Computed values

1. disilicon dinitride oxide in Cmc2_1, orthorhombic: DFT (PBE) enthalpy of formation -1.61 eV per atom; vs lab value: formation enthalpy = -925 kJ/mol, or -1.917 eV/atom (sinoite, 298.15 K)
2. EuGeSbO6 in P312, trigonal: the Hubbard-I limit (on PBEsol, with multiplets scaled to measurement) valence-band-to-4f charge-transfer energy 3.3 eV, rare-earth valence (Hubbard-I) 3
3. Lu2AuIn in Fm-3m: DFT (r2SCAN) enthalpy of formation -0.67 eV per atom
4. Tl2TiCl5 in Cmmm, orthorhombic: DFT (r2SCAN) enthalpy of formation -1.48 eV per atom
5. Rb2GeSe3 in C2/m: DD-RSH-CAM with spin-orbit coupling calculated VBM–CBM gap 3.49 eV
6. Ti3Pt3Al2 in P6_3/mcm, hexagonal: DFT (r2SCAN) net magnetization 0.00 μB/atom
7. YAl3C3 in R3m, rhombohedral: DFT (r2SCAN) V/N 12.6 Å³ per atom
8. CrMn3Co2Ge2 in P-4m2: DFT (r2SCAN) density ρ 8.13 g/cm^3, energy above the lowest-energy combination of other phases 119 meV atom⁻¹, E_coh 3.89 eV per atom, density of states at the Fermi energy 0.30 per eV per atom